Computed values

We ran DFT-PBEsol on W2ZnSrO8 (I-4) and found that its theoretical Eg is 2.57 eV.
We ran r²SCAN+rVV10 on methane (C2/c) (under 8 GPa pressure) and found that its theoretical Eg is 8.80 eV.
When Cd5MgS2Te4 (P3m1) (under 6 GPa pressure) is calculated with DFT-HSE06, the theoretical Eg is 1.14 eV.
When TaTi2ZrGe2 (P4mm) is calculated with DFT-r2SCAN, the theoretical Eg is 0.00 eV.
When SnCd2Cs2Te4 (C2/m) (-3% uniaxial deformation along [100], cell otherwise fixed) is calculated with TASK, the theoretical Eg is 1.61 eV.
We ran DFT-HSE06 on AuPt2Sc3 (P4/mmm) and found that its theoretical Eg is 0.00 eV.
We ran DFT (LDA) on Hg2ZnSTe2 (Cm) and found that its theoretical Eg is 0.00 eV.
We ran SCAN+rVV10 on Th2NAsO (P3m1) and found that its theoretical Eg is 1.16 eV.
We ran DFT-HSE06 on GeO2 (I41/amd) and found that its theoretical Eg is 4.57 eV. Measurements on GeO2 (rutile, P42/mnm) find a band gap of 4.68 eV.
We ran DFT (LDA) on tin monosulfide (P3m1) (+1.5% biaxial strain parallel to (0001)) and found that its theoretical Eg is 0.00 eV. Measurements on unstrained SnS (Pnma) find a band gap of 1.01 eV (powder, diffuse reflectance spectroscopy).
When CaSrGe2Se4 (P2/m) (+1.2% biaxial strain parallel to (001)) is calculated with r²SCAN+rVV10, the theoretical Eg is 1.54 eV.
When β-beryllium oxide (ε_[110] = +1%, uniaxial) is calculated with DFT-HSE06, the theoretical Eg is 9.11 eV. When unstrained BeO (P63mc) is measured, the band gap is 10.6 eV.